Calculated properties

At the SevenNet-0+D3(BJ) (machine-learned potential) level, SiHF₃ in Cmc2₁ (at 1.5 gigapascals) (remark: without LO-TO splitting) shows a highest phonon wavenumber at q = 0 (without LO–TO splitting) of 2449 cm-1.
According to r2SCAN+D3(BJ), bulk Janus 3R-MoSSe (at 4 gigapascals) (remark: without LO-TO splitting) has a highest phonon wavenumber at q = 0 (without LO–TO splitting) of 451 cm-1. As measured, MoSSe (Janus 2H-type monolayer, P3m1) has a highest zone-centre phonon of 441 cm⁻¹ (monolayer, 298 K, Raman).
At the DFT (LDA) level, LiZrRhPb in F4̄3m (remark: without LO-TO splitting) shows a highest phonon wavenumber at q = 0 (without LO–TO splitting) of 374 cm-1.
According to PET-OMAD-S (machine-learned potential), TiSe₂ in Fd3̄m (remark: without LO-TO splitting) has a highest phonon wavenumber at q = 0 (without LO–TO splitting) of 295 cm-1.
At the r2SCAN+D4 level, Ba₂Lu₂O₅ in P4/mmm (biaxially strained by +3% in the (001) plane, cell otherwise fixed) (remark: without LO-TO splitting) shows a highest phonon wavenumber at q = 0 (without LO–TO splitting) of 721 cm-1.
At the PET-OMAD-S (machine-learned potential) level, MoPt2-type VPt₂ in Immm (-0.75% (010) biaxial strain) (remark: without LO-TO splitting) shows a highest phonon wavenumber at q = 0 (without LO–TO splitting) of 239 cm-1.
At the PBEsol+SOC level, Ce₂N₂Se in P3̄m1 (-3% (0001) biaxial strain) (remark: without LO-TO splitting) shows a highest phonon wavenumber at q = 0 (without LO–TO splitting) of 449 cm-1.
According to PET-MAD-S 1.6 (machine-learned potential), SrPt₃P in P4mm (remark: without LO-TO splitting) has a highest phonon wavenumber at q = 0 (without LO–TO splitting) of 388 cm-1.
At the SevenNet-0 (machine-learned potential) level, SnPbGe₃Si₃ in Pm (-1.6% (001) biaxial strain) (remark: without LO-TO splitting) shows a highest phonon wavenumber at q = 0 (without LO–TO splitting) of 346 cm-1.
According to Stillinger-Weber (force field), Cd₂Zn₃S₂Se₃ in R3m (-1% (112̄0) biaxial strain) (remark: without LO-TO splitting) has a highest phonon wavenumber at q = 0 (without LO–TO splitting) of 433 cm-1.
At the DFT-PBEsol level, Pb₂Sn₃HgTe₆ in Cm (remark: without LO-TO splitting) shows a highest phonon wavenumber at q = 0 (without LO–TO splitting) of 115 cm-1.
According to PBEsol+D3, LaFBr₂ in P6₃/mmc (remark: without LO-TO splitting) has a highest phonon wavenumber at q = 0 (without LO–TO splitting) of 317 cm-1.
According to DFT-PBEsol, LuZn2SbSO5 in P1 (remark: without LO-TO splitting) has a highest phonon wavenumber at q = 0 (without LO–TO splitting) of 645 cm-1.
At the rVV10 level, Ti₂ZrS₄Se₂ in P3m1 (remark: without LO-TO splitting) shows a highest phonon wavenumber at q = 0 (without LO–TO splitting) of 339 cm-1.
At the CHGNet 0.3.0+D3(BJ) (machine-learned potential) level, SiH₃I in Pmn2₁ (at 4.5 gigapascals) (remark: without LO-TO splitting) shows a highest phonon wavenumber at q = 0 (without LO–TO splitting) of 2431 cm-1.
At the GFN1-xTB (tight binding) level, Si-III (remark: without LO-TO splitting) shows a highest phonon wavenumber at q = 0 (without LO–TO splitting) of 387 cm-1. As measured, Si (Fd-3m) has a highest zone-centre phonon of 521 cm⁻¹ (at room temperature, by Raman spectroscopy).
According to DFT-PBEsol, AgSO₄ in P1̄ (remark: without LO-TO splitting) has a highest phonon wavenumber at q = 0 (without LO–TO splitting) of 1072 cm-1. In the lab, AgSO4 (beta, monoclinic CuSO4-related, P21/c) shows a highest zone-centre phonon of 1184 cm⁻¹ (powder, Raman spectroscopy).
At the DFT-HSE06 level, YAu₅ in F4̄3m (remark: without LO-TO splitting) shows a highest phonon wavenumber at q = 0 (without LO–TO splitting) of 226 cm-1.
At the DFT-HSE06 level, Nb₂PdSi₂ in Immm (uniaxially strained by +1.5% along [100]) (remark: without LO-TO splitting) shows a highest phonon wavenumber at q = 0 (without LO–TO splitting) of 491 cm-1.
According to MACE-MPA-0 (machine-learned potential), NiSi2 in Fm-3m (+3.6% biaxial strain in the (111) plane, other dimensions held) (remark: without LO-TO splitting) has a highest phonon wavenumber at q = 0 (without LO–TO splitting) of 256 cm-1.
At the DFT-HSE06 level, V₂CGa in R3̄m (remark: without LO-TO splitting) shows a highest phonon wavenumber at q = 0 (without LO–TO splitting) of 727 cm-1.
According to DFT-HSE06, Ru3Si in Fm-3m (on the lattice of Fe3Si) (remark: without LO-TO splitting) has a highest phonon wavenumber at q = 0 (without LO–TO splitting) of 319 cm-1.
According to DFT-PBEsol, YZnSbO in R3̄m (remark: without LO-TO splitting) has a highest phonon wavenumber at q = 0 (without LO–TO splitting) of 456 cm-1.
At the MACE-MPA-0 (machine-learned potential) level, CaIn₂SnO₆ in R3 (remark: without LO-TO splitting) shows a highest phonon wavenumber at q = 0 (without LO–TO splitting) of 575 cm-1.
According to DFT-HSE06, ScAgCuCd in F4̄3m (using the ScAgCuIn cell parameters) (remark: without LO-TO splitting) has a highest phonon wavenumber at q = 0 (without LO–TO splitting) of 211 cm-1.
According to DFT-r2SCAN, Ca₃SeC₃ in Cmmm (uniaxially strained by +0.5% along [010]) (remark: without LO-TO splitting) has a highest phonon wavenumber at q = 0 (without LO–TO splitting) of 1673 cm-1.
According to DFT-PBEsol, ordered Mg₀.₇₅Cd₀.₂₅O in P4/nmm (remark: without LO-TO splitting) has a highest phonon wavenumber at q = 0 (without LO–TO splitting) of 671 cm-1.
According to DFT-HSE06, ZnAl₂SiN₄ in I4̄2m (using the ZnAl₂GeN₄ cell parameters) (remark: without LO-TO splitting) has a highest phonon wavenumber at q = 0 (without LO–TO splitting) of 787 cm-1.
According to DFT-PBEsol, Au2In2SnSb in R3m (remark: without LO-TO splitting) has a highest phonon wavenumber at q = 0 (without LO–TO splitting) of 131 cm-1.
At the MACE-MPA-0 (machine-learned potential) level, HfNbSi₂C₄ in P3m1 (-2.25% (0001) biaxial strain) (remark: without LO-TO splitting) shows a highest phonon wavenumber at q = 0 (without LO–TO splitting) of 690 cm-1.
At the DFT-PBEsol level, BaZrV₂O₈ in P3̄m1 (remark: without LO-TO splitting) shows a highest phonon wavenumber at q = 0 (without LO–TO splitting) of 973 cm-1.
At the rVV10 level, WMo₂S₄Te₂ in Cm (uniaxially strained by +2% along [010]) (remark: without LO-TO splitting) shows a highest phonon wavenumber at q = 0 (without LO–TO splitting) of 400 cm-1.